First-principles data

trigonal WTaCSi in P3m1, No. 156 / PBE / E_f: -0.2 eV/atom
cristobalite-type BPO4 in I-4, +0.5% biaxial strain in the (001) plane / r2SCAN / atomic volume: 11 Å^3/atom [measured: unstrained BPO4 (I-4): volume = 10.38 Å³/atom (diffraction)]
face-centered cubic Ba / PBEsol / electronic DOS in a window of about ±0.2 eV centered on the Fermi energy: 1.665 states/eV per atom / average vF: 2.824 10⁵ m/s / G_Hill: 4.83 GPa / Young's modulus (Voigt–Reuss–Hill average): 12.18 GPa / C11: 10.15 GPa / C12: 7.64 GPa [measured: Ba (bcc, Im-3m): shear modulus = 4.9 GPa, Young's modulus = 12.65 GPa]
tetragonal ScGaAl2N4 in P-42m, No. 111 / MACE-MPA-0 (machine-learned potential) / G_Hill: 84.43 GPa / Young's modulus (Voigt–Reuss–Hill average): 218.0 GPa / C11: 230.0 GPa / C12: 142.2 GPa / C13: 140.6 GPa / C33: 260.9 GPa
rhombohedral ZnBr2 in R-3m, No. 166 / r2SCAN+D3(BJ) / crystallographic density Dx: 4.998 g cm⁻³ / average distance from each atom to its closest neighbor: 2.610 Å / lattice parameter a: 3.731 Å / average nearest-neighbor distance at the 6-coordinate Zn site: 2.610 Å [measured: a = 3.92, c = 18.73 Å (CdCl2 type); ZnBr2 (I41/acd): density = 4.22 g/cm³]
AlAs, +1% [001] uniaxial strain, lateral dimensions fixed / PBE0 / computed electronic band gap: 2.8 eV [measured: unstrained AlAs (F-43m): band gap = 2.17 eV (298 K)]
tetragonal ZrSnO4 in I4_1/amd, No. 141 / PBEsol / computed direct gap Eg,dir: 2.585 eV
trigonal BaScGeH in P3m1, No. 156, at the lattice parameters of BaAlGeH / PBEsol+SOC / computed direct gap Eg,dir: 1.095 eV
tetragonal CaCrS4 in I4_1/amd, No. 141 / PET-OMAD-S (machine-learned potential) / C11: 60.77 GPa / C12: 11.43 GPa / C13: 22.95 GPa / C33: 88.78 GPa / C44: 6.53 GPa
delta-TiCu / PBEsol / crystallographic density Dx: 6.763 g cm⁻³ / average distance from each atom to its closest neighbor: 2.683 Å / lattice parameter a: 2.688 Å / unit cell dimension c: 3.787 Å / average nearest-neighbor distance at the 12-coordinate Cu site: 2.684 Å [measured: a = 3.14, c = 2.856 Å (δ, L1_0); TiCu (amorphous): density = 6.25 g/cm³]
cubic Rb2S / PBEsol (remark: without LO-TO splitting) / highest Γ-point phonon frequency: 146 cm-1
hexagonal HfWN2 in P-6m2, No. 187 / WC / electronic DOS in a window of about ±0.2 eV centered on the Fermi energy: 0.169 states/eV per atom / average vF: 2.767 10⁵ m/s